According to r2SCAN, cubic GaP (under biaxial strain of +1% in the (001) plane, other dimensions fixed) has a directional harmonic mean hole mass ⟨1/mh*⟩⁻¹ of 0.221 m_e, an E(ε) − E(0) of 2.550 meV atom⁻¹ and an average in-plane stress (tensile positive) of 1.963 GPa. Measurements on unstrained GaP (sphalerite, F-43m) find a hole mass of 0.67 m_e.

At the PBEsol level, epsilon-FeSi (pressurized to 12 GPa) shows a shear modulus (VRH average) of 175.2 GPa, a Young's modulus (Voigt–Reuss–Hill average) of 438.8 GPa, a C11 of 513.2 GPa, a C12 of 186.5 GPa, a C44 of 183.6 GPa and a Poisson's ratio (Hill) of 0.252. Measurements on FeSi (P213) at ambient pressure find a shear modulus of 116.5 GPa (ultrasonic interferometry with synchrotron X-rays), a Young's modulus of 310 GPa, a C11 of 346.3 GPa (single crystal, 6.5 K, ultrasonic pulse-echo), a C12 of 113 GPa (single crystal, 300 K) and a C44 of 125.2 GPa (single crystal, 300 K).

At the PBEsol level, HfTaN2 (P-6m2) shows a product of resistivity and electron mean free path in the ab plane of 19.15 10⁻¹⁶ Ω m² and a (ρλ)_c of 7.900 10⁻¹⁶ Ω m².

At the LDA+SOC level, C15 CaPt2 (Fd-3m, no. 227) shows a computed Eg of 0.00 eV.

At the PBEsol level, 3C-SiC (F-43m, no. 216) (-1.6% uniaxial strain parallel to [110]) shows a D_calc of 3.258 g/cm3, a ⟨dNN⟩ of 1.874 Å, a minimum first-shell distance around C of 1.874 Å, a longest center-to-vertex distance in the C coordination polyhedron of 1.885 Å and a mean ε_trans of 0.246 %. In the lab, unstrained SiC (β, F-43m) shows a density of 3.16 g/cm³.

According to PET-MAD-S 1.6 (machine-learned potential), Ta2TiCN2 (P-6m2, no. 187) has a heat of formation of -1.16 eV/atom.

At the PBEsol level, O3-NaScO2 (R-3m) (+1% biaxial strain in the (0001) plane) shows a strain along the (0001) plane normal of -0.460 %.

At the PBE level, β-PdCu (under biaxial strain of +3% in the (110) plane, other dimensions fixed) shows a mean Fermi velocity ⟨vF⟩ of 3.756 10⁵ m/s and an E(ε) − E(0) of 21.57 meV atom⁻¹.

According to PBEsol, NaCu2 (P6/mmm, no. 191) has a D_calc of 4.771 g/cm3, a ⟨dNN⟩ of 2.568 Å, an a-axis lattice constant of 4.101 Å, a unit-cell edge length c of 3.588 Å and a mean distance between the sodium site and the 12 closest atoms of 2.970 Å.

According to PBE, cristobalite-like GeSe2 (I-42d, no. 122) (remark: doubtful) has a directional harmonic mean hole mass ⟨1/mh*⟩⁻¹ of 0.480 m_e.

At the PET-MAD-S 1.6 (machine-learned potential) level, VMoC (I-4m2) shows a C44 of 88.61 GPa, a Poisson's ratio (Hill) of 0.297, a polycrystalline longitudinal elastic wave velocity vl of 6.768 km s⁻¹, a vt (polycrystal) of 3.636 km s⁻¹ and a θD from elastic constants of 529.9 K.

According to PBE, HfVGe2 (P4/mmm, no. 123) (remark: not the ground state) has a heat of formation of -0.14 eV/atom.